{"compound": "trigonal ordered Mg0.5Zn0.5Mn", "space_group": "P3m1", "system": "(0001)-oriented surface", "method": "DFT (r2SCAN)", "surface energy [J/m2]": 1.2}
{"compound": "tetragonal CrMo3", "space_group": "P4/nmm", "system": "(112)-oriented surface", "method": "DFT (r2SCAN)", "work function [eV]": 4.0}
{"compound": "tetragonal ScKr2F7", "space_group": "P4mm", "system": "(001)-oriented surface", "method": "DFT (r2SCAN)", "surface energy [J/m2]": 0.2}
{"compound": "monoclinic In2FeSe3S", "space_group": "P2_1/c", "method": "r2SCAN+rVV10", "largest atomic moment [μB]": 2.88, "magnetisation [T]": 0.00, "lead of parallel spins over the best other order [meV per magnetic atom]": -363}
{"compound": "FeRhO3", "space_group": "P63/mmc", "method": "r2SCANh", "net moment [μB/atom]": 0.0}
{"compound": "orthorhombic NbCr2O6", "space_group": "Fdd2", "method": "r2SCAN+U", "energy of formation [eV/atom]": -2.5}
{"compound": "cubic ordered SnTe0.25S0.75", "space_group": "Pm-3m", "method": "r2SCAN+rVV10", "calculated band gap [eV]": 0.0}
{"compound": "monoclinic Nb2Sr3CS4", "space_group": "Pm", "method": "DFT (r2SCAN)", "volume [Å³/atom]": 23}
{"compound": "triclinic ZnGe2(NH3)2(CH3)2SeS3", "space_group": "P1", "method": "hybrid DFT (HSE06)", "volume [Å³/atom]": 20}
{"compound": "antiperovskite Co3MgC", "system": "(110)-oriented surface", "method": "DFT (PBEsol)", "work function [eV]": 4.4}
{"compound": "monoclinic Bi2Se3", "space_group": "P2_1/m", "measured": "Bi2Se3 (R-3m): volume 28.38 Å³/atom (diffraction)", "method": "r2SCAN+rVV10", "volume [Å³/atom]": 31}
{"compound": "orthorhombic VInO4", "space_group": "Pbcn", "method": "DD-RSH-CAM with spin-orbit coupling", "calculated excess of the least direct gap over the band gap by DD-RSH-CAM [eV]": 0.00}
{"compound": "CoSc2ZrO6", "space_group": "R3", "method": "r2SCAN+U", "calculated least direct gap [eV]": 3.54}
{"compound": "monoclinic Co2MnAs2", "space_group": "P2_1/m", "method": "r2SCAN+rVV10", "energy of formation [eV/atom]": -0.2}
{"compound": "orthorhombic Rb3SbTe4", "space_group": "Pnma", "method": "r2SCAN+rVV10", "net moment [μB/atom]": 0.0}
{"compound": "monoclinic AlCo2W3", "space_group": "P2", "method": "DFT (r2SCAN)", "calculated band gap [eV]": 0.0}